[HSE06 hybrid DFT] Hg2WO4 [I222]: computed bandgap energy = 2.89 eV
[HSE06 hybrid DFT] RhReAs2Te2 [P-1]: computed bandgap energy = 0.32 eV
[HSE06 hybrid DFT] BaHf(BO3)2 [R-3]: computed bandgap energy = 6.61 eV
[HSE06 hybrid DFT] MgGe2As2Se2 [P-3m1]: computed bandgap energy = 1.10 eV
[HSE06 hybrid DFT] BaPtPH [P2_13]: computed bandgap energy = 1.21 eV
[HSE06 hybrid DFT] 8H-ZnS [P6_3mc]: computed bandgap energy = 3.39 eV; vs experimental value: band gap = 3.83 eV (8H)
[GW (G0W0 from r2SCAN)] NaLuTi2O6 [Pmn2_1]: computed bandgap energy = 4.39 eV
[HSE06 hybrid DFT] GeF2·H2O [P2_1]: computed bandgap energy = 5.60 eV
[r2SCAN meta-GGA] V3B4 [P-4m2]: computed bandgap energy = 0.00 eV
[HSE06 hybrid DFT] KVMoO6 [Cc]: computed bandgap energy = 3.79 eV
[r2SCAN meta-GGA] Ti2PdSb3 [P-4m2]: computed bandgap energy = 0.00 eV
[HSE06 hybrid DFT] Ge7SiAs8Se8 [C2/c]: computed bandgap energy = 2.32 eV
[HSE06 hybrid DFT] CaSnO3 [Pnma]: computed bandgap energy = 4.19 eV; vs experimental value: optical gap = 4.44 eV (at an unstated temperature)
[G0W0 with spin-orbit coupling] Ag2ZrTeO6 [R-3]: computed bandgap energy = 3.63 eV
[r2SCAN meta-GGA] LaCuS2 [P21/c]: computed bandgap energy = 1.53 eV
[r2SCAN meta-GGA] BaIr2As2 [I4/mmm]: computed bandgap energy = 0.00 eV